When 3R-TiLiS₂ (#166) is calculated with PW91 (remark: doubtful), the net magnetization is 0.0 Bohr magnetons per atom.

We ran PBE on SrHfCO (R3m) (-2.4% biaxial strain in the (0001) plane, other dimensions held) and found that its E(ε) − E(0) is 18.93 meV atom⁻¹ and its avg. in-plane stress (+ = tension) is -8.602 GPa.

When Ti₂CoMgO₆ (#146) is calculated with rigid-ion Morse (force field), the bulk modulus K is 161 GPa.

When TiNaO₂ (#166) is calculated with PBEsol, the density ρ is 3.292 g/cm3, the nearest-neighbor distance averaged over all atoms is 2.083 Å, the a is 3.018 Å, the unit-cell parameter c is 19.74 Å and the ⟨d_NN⟩ (Na site, 2-fold coordination) is 2.258 Å. As measured, it has a = 3.045, c = 16.262 Å (295 K, powder diffraction).

When Mg4SnSiO8 (P2/m) is calculated with PBE, the first-shell ⟨d⟩ at the Mg site is 2.080 Å.

We ran PBEsol on Au2CuSn (P-6m2) and found that its a is 3.791 Å, its unit-cell parameter c is 6.243 Å, its density ρ is 12.31 g/cm3 and its nearest-neighbor distance averaged over all atoms is 2.647 Å.

We ran LDA on rutile NiF₂ and found that its lowest zone-center optical phonon frequency (negative if imaginary) is 38.49 1/cm.

We ran r2SCAN on AlNb₄N₅ (#12) (biaxially strained by -1% in the (100) plane) and found that its V/N is 10 A^3/atom.

When ordered Sc₀.₈₇₅In₀.₁₂₅N (#12) is calculated with PBE, the smallest first-neighbour distance of scandium is 2.197 Å and the distance from scandium to the furthest atom in its first coordination sphere is 2.287 Å.

When LuN (Fm-3m) is calculated with PET-OMat-S (machine-learned potential) (remark: without LO-TO splitting), the highest Γ-point phonon frequency is 172 1/cm. Measurements on LuN (Fm-3m) find a highest zone-centre phonon of 273 cm⁻¹ (film, far-infrared FTIR).

When ordered Mg₀.₆Cd₀.₄O (#71) (in the unit cell of Mg₃Zn₂O₅) is calculated with HSE06, the calculated minimum direct energy gap is 4.096 eV.

We ran vdW-DF on Cu₂Mg (#227) (remark: without LO-TO splitting) and found that its highest Γ-point phonon frequency is 290 1/cm.